DFT results

Calculations on SrYAl₃O₇ (Cmm2) with r2SCAN meta-GGA yield a dE_g/dP of 31.6 meV/GPa, a calculated dE_g/d ln V of -3.73 eV, a calculated derivative of the smallest direct gap with respect to ln V of -3.67 eV and a bulk modulus of 118 GPa.
Calculations on manganese(II) hexafluoroarsenate (I-42d) with r²SCAN+U yield a 3d-projected electron count per Mn site in the occupied bands of 5.1, a Mn 3d-band center vs. VBM (occupied states) of -1.02 eV, a 4s-projected electron count per As site in the occupied bands of 0.6, an As 4s-band center vs. VBM (occupied states) of -9.87 eV, a 4p-projected electron count per As site in the occupied bands of 0.9 and an As 4p-band center vs. VBM (occupied states) of -6.09 eV.
With r2SCAN meta-GGA, we obtain for Sc₃MgN (C2/m) an average Bader volume per Sc atom of 17.2 Å3, an average Bader volume per Mg atom of 28.2 Å3 and an average Bader volume per N atom of 15.1 Å3.
Calculations on Mn₃GeC (I4/mcm) with r2SCAN meta-GGA yield a C magnetic moment of -0.10 μB.
With r2SCAN meta-GGA, we obtain for Tm2CuB4O10 (P21/c) a volume per atom of 8.8 Å^3/atom. Experimentally, Tm2CuB4O10 (P21/c) has a volume of 8.90 Å³/atom (diffraction).
With r2SCAN meta-GGA, we obtain for MgAu₃ (P6₃/mmc) an electric field gradient V_zz at Mg of -0.22 ×10²¹ V/m², a quadrupole asymmetry parameter for magnesium of 0.00, a magnitude of the Mg quadrupole coupling constant of 1.04 MHz and a highest Mg NQR frequency of 0.312 MHz.
Calculations on Hf4Bi2SbP (P-3m1) with r2SCAN meta-GGA yield a spectral reflectance R(λ) at 450 nm of 48 %, a spectral reflectance R(λ) at 550 nm of 46 %, a spectral reflectance R(λ) at 633 nm of 47 % and a spectral reflectance R(λ) at 650 nm of 48 %.
Calculations on Mg₂TiIr₂ (Cmmm) with r2SCAN meta-GGA yield a mean ε2 over 800–2500 nm (interband only, no Drude term) of 21.
With r2SCAN meta-GGA, we obtain for LaZr8 (I4/mmm) a 5d-projected electron count per La site in the occupied bands of 2.8, a mean energy of the filled lanthanum 5d states measured from the Fermi level of -1.51 eV, a 4f-projected electron count per La site in the occupied bands of 0.2, a mean energy of the filled lanthanum 4f states measured from the Fermi level of -0.75 eV, a 4d-projected electron count per Zr site in the occupied bands of 3.1 and a mean energy of the filled zirconium 4d states measured from the Fermi level of -1.36 eV.
With r²SCAN+rVV10 shifted to the HSE06 gap, we obtain for Tl(NO₃)₃·3H₂O (R-3) a static refractive index n(0) of 1.71, a clamped-ion dielectric permittivity ε(∞) of 2.93, an index of refraction n for 589 nm light of 1.74, a Δn (long-wavelength limit) of 0.086, a double refraction for 589 nm light of 0.091 and an Abbe no. of 34.
With HSE06 hybrid DFT, we obtain for Ce₂USe₄ (I-42d) a calculated band gap of 0.00 eV.
Calculations on MnNi2AuN (P4/mmm) with r2SCAN meta-GGA yield a shear modulus of 79.0 GPa, a Young's modulus of 209 GPa, a Poisson ratio of 0.32, a density ρ of 11 g/cm³, a bulk modulus of 195 GPa and a universal anisotropic index of 0.24.
With r2SCAN meta-GGA, we obtain for Ba2IrAuZn6 (Fm-3m) a 3d-projected electron count per Zn site in the occupied bands of 10 and a mean energy of the filled zinc 3d states measured from the Fermi level of -7.46 eV.
With r2SCAN meta-GGA, we obtain for Sr₂GaGe₃ (Cm) an average Bader volume per Sr atom of 20.3 Å3, an average Bader volume per Ga atom of 25.1 Å3 and an average Bader volume per Ge atom of 28.6 Å3.
Calculations on KLiSn2Cl6 (P1) with r²SCAN+rVV10 yield an electric field gradient V_zz at K of -1.81 ×10²¹ V/m², a quadrupole asymmetry parameter for potassium of 0.37, a magnitude of the K quadrupole coupling constant of 2.64 MHz, a highest K NQR frequency of 1.35 MHz, an electric field gradient V_zz at Li of 0.076 ×10²¹ V/m² and a quadrupole asymmetry parameter for lithium of 0.32.
With r2SCAN meta-GGA, we obtain for GdPdZn (P-62m) a 5d-projected electron count per Gd site in the occupied bands of 2.3, a mean energy of the filled gadolinium 5d states measured from the Fermi level of -2.36 eV, a 4f-projected electron count per Gd site in the occupied bands of 7.1, a mean energy of the filled gadolinium 4f states measured from the Fermi level of -5.41 eV, a 4d-projected electron count per Pd site in the occupied bands of 9.3 and a mean energy of the filled palladium 4d states measured from the Fermi level of -3.49 eV.